Computed values

With PET-OMAD-S (machine-learned potential), we obtain for Al3 Ge1 Ru4 (No. 229) a V/N of 13.1 A^3/atom.

With PET-OMat-S (machine-learned potential), we obtain for Al2 As1 Bi4 Ga3 (No. 44) a bulk modulus B0 of 39 GPa.

Calculations on iron monoboride (No. 187) (+1.5% biaxial strain parallel to (11-20)) with SCAN yield a V/N of 8.1 A^3/atom. In the lab, unstrained FeB (Pnma) shows a volume of 8.23 Å³/atom (300 K, diffraction).

With r2SCAN+SOC, we obtain for Hf1 In1 Pd6 (No. 123) a V/N of 15.9 A^3/atom.

Calculations on Cu2 In1 (No. 160) with BEEF-vdW yield a formation energy of 0.21 eV/atom. As measured, Cu2 In1 (η, P63/mmc) has a formation enthalpy of -24 kJ/mol.

Calculations on Ir2As2TeSe (P21) with PET-OMat-S (machine-learned potential) yield a V/N of 19.3 A^3/atom.

With PBEsol, we obtain for lithium peroxide (No. 136) (under uniaxial strain of +1.6% in the [100] direction) a V/N of 9.6 A^3/atom. As measured, unstrained LiO (P63/mmc) has a volume of 8.37 Å³/atom (diffraction).

Calculations on Cd2 Pb1 S1 Te2 (No. 156) with r2SCAN yield a frequency of the lowest Γ-point optical mode (negative values denote imaginary frequencies) of 29.44 cm⁻¹, a ⟨ε∞⟩ of 7.708 and a static refractive index n(0) averaged over directions of 2.776.